Crystal & Space group & Case & Method & Remark & Result & experimental value \\
\hline
yttrium scandium indium nitride (YSc$_{2}$InN$_{4}$) & No. 139 & - & LAK & - & CBM effective mass 0.37 m_e & - \\
zinc magnesium tungsten oxide (Zn$_{2}$MgWO$_{6}$) & No. 87 & - & PBEsol0 & - & calculated lowest direct band-gap energy E$_{dir}$ 3.732 eV & - \\
In-Ga compound In$_{3}$Ga & No. 65 & at p = 2 GPa & DFT-PBEsol & without LO-TO splitting & top zone-centre optical mode 137 cm^-1 & - \\
S2 Se2 V1 W1 & No. 187 & - & r2SCAN+rVV10 & - & magnetic moment per atom 0.2 μB/atom & - \\
CaCu5-type LaCu5 & P6/mmm & - & DFT-PBEsol & doubtful & density ρ 8.290 g/cm^3 & - \\
C3 Ge2 Nb1 Si4 & No. 156 & - & rVV10 & - & density ρ 4.372 g/cm^3; ⟨d$_{NN}$⟩ 2.103 Å; lattice constant a 3.062 Å; c-axis lattice parameter 18.08 Å; mean first-shell distance at the Nb site 2.136 Å & - \\
rutile TiO$_{2}$ & No. 136 & - & GW (G0W0@PBE) & - & calculated lowest direct band-gap energy E$_{dir}$ 3.200 eV & smallest direct gap 3.2 eV (rutile) \\
MnFeV2O6 & R3 & - & PBE+U & - & lattice constant a 5.164 Å; c-axis lattice parameter 14.00 Å & - \\
zirconium tantalum tungsten carbide (ZrTa$_{2}$W$_{3}$C$_{6}$) & No. 8 & uniaxially strained by -0.8% along [010] & PET-OMat-S (machine-learned potential) & - & volume 11 Å³/atom & - \\
2H-SnS2 & P-3m1 & +3.6% shear strain between [1-100] and [0001] & PET-OMat-S+D3(BJ) (machine-learned potential) & - & E(ε) − E(0) 0.518 meV atom⁻¹; stress in shear 0.186 GPa & - \\
B1 ScN & - & +2% (001) biaxial strain, out-of-plane dimension fixed & DFT-PBE & - & E(ε) − E(0) 12.66 meV atom⁻¹; mean in-plane stress σ$_{∥}$ (positive = tensile) 8.613 GPa & - \\
MgTiO3 & C2/m & +1.5% biaxial strain in the (001) plane & DFT-PBEsol & - & E(ε) − E(0) 3.924 meV atom⁻¹; mean in-plane stress σ$_{∥}$ (positive = tensile) 3.896 GPa & - \\
O8 Si3 Sn1 & No. 143 & - & DFT-PBEsol & - & CBM effective mass 0.75 m_e & - \\
C1 P1 Zr2 & No. 123 & - & revPBE & - & density of states within about 0.2 eV of the Fermi energy 0.321 states/eV per atom; mean carrier speed at the Fermi energy 7.091 10⁵ m/s & - \\
Na2TaNbO6 & P4/m & +1% biaxial strain in the (001) plane & AM05 & - & calculated lowest direct band-gap energy E$_{dir}$ 1.996 eV & - \\
Ba2 I2 S1 & No. 72 & +3% [010] uniaxial strain, lateral dimensions fixed & PBE+D3 & - & calculated E$_{gap}$ 2.8 eV & - \\
K-Cd-Ga compound K$_{2}$Cd$_{3}$Ga$_{3}$ & No. 160 & - & PET-MAD-S 1.6 (machine-learned potential) & without LO-TO splitting & top zone-centre optical mode 189 cm^-1 & - \\
Pd-Cu compound PdCu$_{7}$ & No. 25 & - & PET-OMAD-S (machine-learned potential) & - & modulus of rigidity (Hill average) 52.09 GPa; Young's modulus E in the Hill approximation 140.9 GPa & - \\
C2 Ge1 Pb3 & No. 8 & - & DFT-PBE & doubtful: it includes the strain energy of another functional's geometry & formation energy 1.1 eV per atom & - \\
Nb2V2CN3 & Cm & - & DFT-PBE & - & density of states within about 0.2 eV of the Fermi energy 0.466 states/eV per atom & - \\
La1 Nb1 O8 Si2 & No. 119 & with the lattice vectors of YSi$_{2}$NbO$_{8}$ & DFT (r2SCAN) & doubtful & CBM effective mass 2.70 m_e & - \\
Al$_{2}$GaInO$_{6}$ & R3 & R3 ordering, 75% unlike pairs & SevenNet-l3i5 (machine-learned potential) & - & energy difference ΔE with respect to the R3 arrangement having 25% dissimilar-atom pairs 16.12 meV atom⁻¹ & - \\
TiIn & P4/mmm & - & MACE-MPA-0 (machine-learned potential) & - & energy relative to the CuPt-type phase -153.7 meV atom⁻¹ & - \\
D022-TiGa3 & I4/mmm & - & DFT (r2SCAN) & - & volume 15 Å³/atom & volume 15.75 Å³/atom (diffraction) \\